DFT results

rev-vdW-DF2 run on rhombohedral AlGaO3 in R3m, 2D slab, 3-layer (remark: doubtful) finished: E_vac − E_F = 8.56 eV
r2SCAN run on orthorhombic Hf2CSi in Pmn2_1, (100) slab, 8.0 Å thick film finished: E_vac − E_F = 4.04 eV
r2SCAN run on rhombohedral NiCoSi4 in R-3m, (10-10) slab, 4.4 Å thick film finished: E_vac − E_F = 4.61 eV
r2SCAN run on ordered SnS0.25Se1.75, neutral missing Se atom (site 7 of 7) in a sheet, 36 atoms per supercell finished: E_vac − E_F = 5.12 eV
WC run on tetragonal Rh2CeP2 in P4/nmm, (100) slab, 8.2 Å thick film finished: E_vac − E_F = 3.99 eV
PBEsol run on monoclinic NiPt3Si4 in P2_1/m, (010) slab, 7.1 Å thick film finished: E_vac − E_F = 4.80 eV
LDA run on trigonal Sn2GePb in P3m1, (11-20) slab, 9.2 Å thick film finished: E_vac − E_F = 4.29 eV
WC run on VCo2Al in Fm-3m, (110) surface, 4.0 Å film finished: E_vac − E_F = 4.51 eV
LDA run on FeSe in P4/nmm, sheet, 2 layers (remark: doubtful) finished: E_vac − E_F = 4.59 eV [experiment: FeSe (P4/nmm): work function = 5.05 eV (on the (001) face, by laser photoemission, on a cleaved crystal)]
PBE run on monoclinic InSc2Y2N5 in C2/m, (100) slab, 9.4 Å thick film finished: E_vac − E_F = 3.02 eV
PBE run on CuAl2-type Fe2B, (101) slab, 6.4 Å thick film finished: E_vac − E_F = 3.92 eV [experiment: Fe2B (I4/mcm): work function = 3.3 eV]
r2SCAN run on hexagonal AlTi in P-6m2, (11-20) slab, 10.1 Å thick film finished: E_vac − E_F = 3.46 eV
rev-vdW-DF2 run on tetragonal Fe2AsI in P4mm, 2D slab, 2-layer (remark: doubtful) finished: E_vac − E_F = 5.35 eV
LDA run on ordered PtCd0.5Zn0.5, (110) slab, approximately 8 Å thick, with In on the outermost Cd sites finished: E_vac − E_F = 4.90 eV
vdW-DF-cx run on MoSi2-type AlAu2, (001) slab, 13.1 Å thick film finished: E_vac − E_F = 4.43 eV
HSEsol run on ordered Hf0.5Zr0.5STe, 2D slab (remark: doubtful: this k-mesh is coarse for a metal) finished: E_vac − E_F = 5.17 eV